Rh2O3 (R-3c), +3% biaxial strain in the (0001) plane; DFT (PBEsol) (remark: without LO-TO splitting); top zone-centre optical mode 601 1/cm
t-Te; r2SCAN+D4 (remark: without LO-TO splitting); top zone-centre optical mode 139 1/cm [expt.: highest zone-centre phonon = 140 cm⁻¹ (trigonal, 300 K, Raman scattering)]
GeO2 (C2221); DFT (PBE) (remark: without LO-TO splitting); top zone-centre optical mode 978 1/cm [expt.: GeO2 (rutile-type, P42/mnm): highest zone-centre phonon = 873 cm⁻¹ (300 K, micro-Raman spectroscopy)]
hexagonal close-packed Ag, (101̄0) plane strained biaxially by +2.4%; r2SCAN meta-GGA (remark: without LO-TO splitting); top zone-centre optical mode 148 1/cm
rhombohedral Sn₂SSe (R3̄m, No. 166); PET-OMat-S (machine-learned potential) (remark: without LO-TO splitting); top zone-centre optical mode 170 1/cm
MgCdZn2O4 (P3m1); SevenNet-l3i5 (machine-learned potential) (remark: without LO-TO splitting); top zone-centre optical mode 568 1/cm
cubic CdSc₂O₄ (Fd3̄m, No. 227); MACE-MPA-0 (machine-learned potential) (remark: without LO-TO splitting); top zone-centre optical mode 601 1/cm
cubic CaZrO₃ (Pm3̄m, No. 221), pressurized to 4.5 GPa; PET-OMat-S (machine-learned potential) (remark: without LO-TO splitting); top zone-centre optical mode 620 1/cm
NiAs-type SnCu (P6₃/mmc, No. 194), +1% axial strain in the [0001] direction; r2SCAN meta-GGA (remark: without LO-TO splitting); top zone-centre optical mode 220 1/cm
trigonal Mg₂ZnO₃ (P3̄m1, No. 164), -1% axial strain in the [0001] direction; DFT (PBE) (remark: without LO-TO splitting); top zone-centre optical mode 603 1/cm
hexagonal Rh₆PtNi (P6̄m2, No. 187); MACE-MPA-0 (machine-learned potential) (remark: without LO-TO splitting); top zone-centre optical mode 215 1/cm
Tl2InCl3 (Cmmm); PET-MAD-S 1.6 (machine-learned potential) (remark: without LO-TO splitting); top zone-centre optical mode 129 1/cm